DFT results

Q: What does LDA give for MnRu [Pm-3m, No. 221]?
A: The spin polarisation near the Fermi level is 62.29 % and the largest spin moment on one atom is 2.711 μB.

Q: What does PET-OMAD-S (machine-learned potential) give for HfSn3Se8 [I-42m] (-1.5% biaxial strain in the (001) plane)?
A: The volume is 24.6 Å³ per atom.

Task: estimate the PBEsol result for MgCeLuGe2 [Cmmm].
Answer: volume 21.7 Å³ per atom

Q: What does MACE-MPA-0 (machine-learned potential) give for 10H-ZnS [P63mc] (+1.6% biaxial strain in the (0001) plane, other dimensions held)?
A: The energy relative to the unstrained cell is 5.344 meV/atom and the mean in-plane stress, positive in tension is 2.536 GPa.

Task: estimate the rev-vdW-DF2 result for HfMoTe4 [P-6m2, No. 187].
Answer: volume 27.5 Å³ per atom

Task: estimate the optB88-vdW result for Ti2WMoTe8 [P-6m2] (+1.6% uniaxial strain along [1-100]).
Answer: calculated band gap 0.00 eV

When InGaZnO4 (amorphous) is measured, the density is 5.9 g/cm³ (film, X-ray reflectivity).
Task: estimate the PBE result for InGaZnO4 (IGZO) [R3m, No. 160] (-0.5% uniaxial deformation along [11-20]).
Answer: lattice constant c 26.19 Å, density 6.124 g/cm³, mean distance to the nearest neighbour 2.011 Å, shortest distance from In to its first shell of neighbours 2.215 Å, longest distance from In to its first shell of neighbours 2.225 Å and mean transverse strain 0.170 %

Task: estimate the r2SCAN result for SnCdSeTe [R3m, No. 160] (remark: doubtful: it includes the strain energy of another functional's geometry).
Answer: formation energy -0.41 eV per atom

Task: estimate the LDA result for CuPt-ordered In0.5Ga0.5Sb.
Answer: elastic constant C44 23.20 GPa, Poisson's ratio (Hill average) 0.282, Vickers hardness (empirical estimate) 3.825 GPa, longitudinal speed of sound in a polycrystal 3.822 km/s, transverse speed of sound in a polycrystal 2.105 km/s and elastic Debye temperature 222.1 K

Q: What does LDA give for ordered Na2S0.5Se0.5 [P4/mmm, No. 123] (+2% biaxial strain parallel to (001), zero out-of-plane strain)?
A: The electron effective mass is 0.24 electron masses.

In the lab, GaN (P63mc) shows a hole mass of 0.8 m_e (hexagonal, 300 K).
Task: estimate the GLLB-SC result for wurtzite gallium nitride [P63mc, No. 186].
Answer: hole mass (harmonic mean over directions) 0.463 m_e

Task: estimate the HSE06 result for ordered Sn0.5Ge0.5O2 [P-3m1, No. 164] (+2% biaxial strain parallel to (0001), zero out-of-plane strain).
Answer: calculated band gap 2.53 eV

In the lab, unstrained Ag3Sb (phase not stated) shows a band gap of 0 eV (metallic, no gap).
Q: What does r2SCAN give for dyscrasite (Ag3Sb) [Pmm2, No. 25] (+0.5% isotropic strain within the (001) plane)?
A: The calculated band gap is 0.00 eV.

Experiment gives BaTiO3 (P4mm) a band gap of 3.3 eV (n-type).
Q: What does PBE give for BaTiO3 (BTO) [Amm2, No. 38]?
A: The calculated band gap is 2.38 eV.

Task: estimate the PBEsol result for ordered In0.5GaAl0.5O3 [Cm, No. 8] (+1.6% isotropic strain within the (001) plane).
Answer: lattice constant a 12.73 Å, lattice constant b 3.159 Å, lattice constant c 5.853 Å, density 5.463 g/cm³, mean distance to the nearest neighbour 1.864 Å and shortest distance from Al to its first shell of neighbours 1.761 Å

Q: What does SevenNet-0 (machine-learned potential) give for Cs4HFI2 [Cmmm, No. 65]?
A: The volume is 47.4 Å³ per atom.

Task: estimate the r2SCAN result for a sheet of CrBr3.
Answer: ionization energy 7.00 eV

Task: estimate the PBE result for a 2D sheet of WTe2 (tungsten ditelluride).
Answer: mean distance to the nearest neighbour 2.736 Å, height between the outermost atoms 3.625 Å, lattice constant a 3.550 Å and mean distance from the Te site to its 3 nearest neighbours 2.736 Å

Q: What does LDA give for K3P (potassium phosphide) [P63/mmc, No. 194] ([1-100]–[0001] shear strain: +5.4%)?
A: The electron effective mass is 0.14 electron masses.

Task: estimate the PBEsol result for ordered PtPdGe0.5Si1.5 [Pm, No. 6].
Answer: formation energy -0.65 eV per atom

Task: estimate the PBEsol result for CoPtNi2Al4 [I4/mmm, No. 139].
Answer: density of states within about 0.2 eV of the Fermi level 0.524 states/eV per atom, spin polarisation near the Fermi level -21.42 % and largest spin moment on one atom 0.721 μB

Task: estimate the SevenNet-0 (machine-learned potential) result for Li7ZrO6 [R3].
Answer: volume 10.1 Å³ per atom

As measured, GaSe (P-6m2) has a volume of 24.14 Å³/atom (diffraction).
Task: estimate the PBE+D3(BJ) result for GaSe [P63/mmc] (started as wurtzite).
Answer: volume 24.6 Å³ per atom

Q: What does PET-OMAD-S+D3(BJ) (machine-learned potential) give for ordered GaSe0.25S0.75 [P3m1, No. 156]?
A: The volume is 20.9 Å³ per atom.

Q: What does revPBE give for LiMnPO4 (lithium manganese phosphate) [P-421m, No. 113] (remark: not the ground state)?
A: The formation energy is -1.96 eV per atom.

Task: estimate the PBE result for AuFeMn2O6 [R3, No. 146] (remark: doubtful: it includes the strain energy of another functional's geometry).
Answer: formation energy -1.15 eV per atom

Measurements on unstrained VBO3 (R-3c) find a volume of 8.64 Å³/atom (diffraction).
Task: estimate the PBEsol result for calcite-type VBO3 [R-3c] (-0.5% biaxial strain in the (0001) plane).
Answer: volume 8.7 Å³ per atom

Q: What does Stillinger-Weber (force field) give for a sheet of WS2 (-0.5% uniaxial strain along a shortest lattice vector) (remark: without LO-TO splitting)?
A: The highest zone-center phonon is 486 cm⁻¹.

Q: What does rVV10 give for GeSb2Se2Te2 [R-3m, No. 166]?
A: The calculated band gap is 0.00 eV.

Q: What does PBE give for 1T-rhodium ditelluride?
A: The density of states at the Fermi level is 0.645 states/eV per atom and the mean Fermi velocity is 5.418 10⁵ m/s.

Q: What does PBE give for K4CrPtF12 [R-3m, No. 166] (+0.5% isotropic strain within the (0001) plane)?
A: The volume is 17.0 Å³ per atom.

Q: What does PBEsol give for TiSiC2 [P3m1, No. 156] (+1.5% isotropic strain within the (0001) plane)?
A: The lowest optical phonon at the zone centre (negative if imaginary) is 106.6 cm⁻¹, the mean electronic relative permittivity is 12.79 and the long-wavelength refractive index (mean over directions) is 3.576.